Simulation summary

Calculations on Co2RuO4 in Imma, #74 with r2SCAN+U yield a volume per atom of 10.9 Å3/atom.
With DFT (r2SCAN), we obtain for YNiBi in Pnma, #62 a volume per atom of 21.4 Å3/atom.
Calculations on chromium(III) vanadate in Cc, #9 with r2SCAN+U yield a volume per atom of 10.0 Å3/atom. Experimentally, CrVO4 (Cmcm) has a volume of 11.38 Å³/atom (diffraction).
With HSE06+D3, we obtain for ordered Ag2Se0.5S0.5 in P2_1, #4 a volume per atom of 18.4 Å3/atom.
Calculations on molybdenum mononitride in Pnma, #62 (spin-unpolarized) with DFT (r2SCAN) yield a volume per atom of 10.1 Å3/atom. In experiments on MoN (P63mc), the volume is 10.01 Å³/atom (diffraction).
Calculations on Be4Ga2Ge3SiN10 in C2, #5 with r2SCANh yield a volume per atom of 9.4 Å3/atom.
With DFT (r2SCAN), we obtain for Ba2InF7 in P2_1/c, #14 a volume per atom of 16.1 Å3/atom.
With DFT (r2SCAN), we obtain for Gd2HfO5 in Cmcm, #63 a volume per atom of 16.0 Å3/atom.
With r2SCAN+rVV10, we obtain for MnCuZnP2 in Pmmn, #59 a volume per atom of 16.4 Å3/atom.
With r2SCAN+rVV10, we obtain for Sc3AsSe6 in C2/m, #12 a volume per atom of 24.5 Å3/atom.
Calculations on MgSb5 in P-3m1, #164 with r2SCAN+rVV10 yield a volume per atom of 29.9 Å3/atom.
With r2SCAN+rVV10, we obtain for CuInSn2SiN4 in P21/c a volume per atom of 15.2 Å3/atom.